According to DFT-r2SCAN, monoclinic Mo$_2$TiHfC$_4$ in C2/m, #12 (-3% strain applied along the [010] axis) has an atomic volume of 10.6 Å³ per atom.
At the PET-MAD-S 1.6+D3(BJ) (machine-learned potential) level, rhombohedral InScN$_2$ in R-3m, #166 shows a B$_0$ of 201 GPa.
According to rVV10, trigonal HgPbSe$_2$ in P3m1, #156 (remark: doubtful: the gap is so narrow that the bands may be inverted) has an electron effective mass of 0.12 mₑ.
According to DFT-PBE, TiWNa2S4 in P3m1 (at 1 GPa) has a calculated band-gap energy of 0.00 eV.
According to PET-MAD-S 1.6 (machine-learned potential), rhombohedral CSi$_9$ in R3m, #160 has an atomic volume of 18.1 Å³ per atom.
At the DFT (LDA) level, hexagonal MoSSe in P-6m2, #187 (+0.8% (0001) biaxial strain) shows a calculated minimum direct energy gap of 0.799 eV.
At the PET-OMat-S (machine-learned potential) level, trigonal SnInAu$_2$Co in P3m1, #156 shows an atomic volume of 20.9 Å³ per atom.
At the DFT-r2SCAN level, orthorhombic BaZnOS (barium zinc oxysulfide) in Cmcm, #63 (-3% strain applied along the [100] axis) shows an energy relative to the unstrained structure of 5.999 meV per atom and a uniaxial stress σ (positive in tension) of -3.287 GPa.
At the PBE+U level, orthorhombic VCrNaO$_4$ in Pnma, #62 shows a max. atomic spin moment m$_s$ of 2.960 μ_B.
At the GFN1-xTB (tight binding) level, β-Si3N4 in P63/m (at 5 GPa) shows a harmonic mean of the directional hole effective masses of 1.658 mₑ.
At the rigid-ion Morse (force field) level, tetragonal ScAlO$_3$ (scandium aluminate) in I4/mcm, #140 (pressure: 8 GPa) shows an atomic volume of 9.5 Å³ per atom. In experiments on ScAlO3 (Pnma) at ambient pressure, the volume is 9.30 Å³/atom (293 K, diffraction).
At the PET-OMAD-S (machine-learned potential) level, PbGeSi4N8 in R3m (remark: without LO-TO splitting) shows a highest optical phonon frequency at Γ of 858 1/cm.
At the PET-OMat-S (machine-learned potential) level, monoclinic TiZrSi$_2$ in P2$_1$/m, #11 (-1% (100) biaxial strain) shows an energy relative to the unstrained structure of 3.092 meV per atom and an average of the two in-plane principal stresses (tension taken as positive) of -3.068 GPa.
At the PBE+U level, monoclinic Mn$_2$Co$_2$BaO$_8$ in C2/m, #12 shows an atomic volume of 10.6 Å³ per atom.
At the DFT (LDA) level, fcc antimony in Fm-3m, #225 shows an average DOS within approximately ±0.2 eV of the Fermi level of 0.688 states/eV per atom and an average v$_F$ of 13.98 10⁵ m/s.
According to PET-OMat-S (machine-learned potential), rock salt lutetium monosulfide (-2% (110) biaxial strain) has an energy relative to the unstrained structure of 7.346 meV per atom and an average of the two in-plane principal stresses (tension taken as positive) of -3.276 GPa.
At the DFT-PBE level, orthorhombic Zr$_2$LaCsO$_6$ in Amm2, #38 (-3% strain applied along the [010] axis) shows a calculated band-gap energy of 3.14 eV.
According to DFT-PBEsol, alpha-ditungsten carbide in P-3m1, #164 has an average DOS within approximately ±0.2 eV of the Fermi level of 0.466 states/eV per atom and an average v$_F$ of 6.894 10⁵ m/s.
At the WC level, rhombohedral Ta$_2$CuLiO$_6$ in R3, #146 (remark: doubtful: it includes the strain energy of another functional's geometry) shows an enthalpy of formation of -2.39 eV atom⁻¹.
According to DFT (LDA), monoclinic PbMgCl$_2$Br$_2$ in Cm, #8 has a harmonic mean of the directional hole effective masses of 0.953 mₑ.
According to MACE-MPA-0 (machine-learned potential), monoclinic CoFeK$_2$Se$_4$ in C2, #5 has a Voigt–Reuss–Hill shear modulus of 7.19 GPa, an E$_{VRH}$ of 19.12 GPa, a Voigt-Reuss-Hill Poisson ratio ν$_{VRH}$ of 0.329, a longitudinal sound speed in the polycrystalline material of 2.681 km s⁻¹, a polycrystalline transverse sound velocity of 1.352 km s⁻¹ and a Debye temperature from elastic constants of 150.7 K.
At the DFT-PBE level, monoclinic NbTaAsP in Pc, #7 (-1.6% (010) biaxial strain) shows an energy relative to the unstrained structure of 12.16 meV per atom and an average of the two in-plane principal stresses (tension taken as positive) of -7.321 GPa.
At the DFT (LDA) level, cubic perovskite calcium titanate (remark: without LO-TO splitting) shows a highest optical phonon frequency at Γ of 621 1/cm.
According to rigid-ion Morse (force field), rhombohedral Li$_8$GeO$_6$ in R-3, #148 (+0.8% (0001) biaxial strain) has an atomic volume of 8.4 Å³ per atom. Experiment gives unstrained Li8GeO6 (P63cm) a volume of 9.37 Å³/atom (diffraction).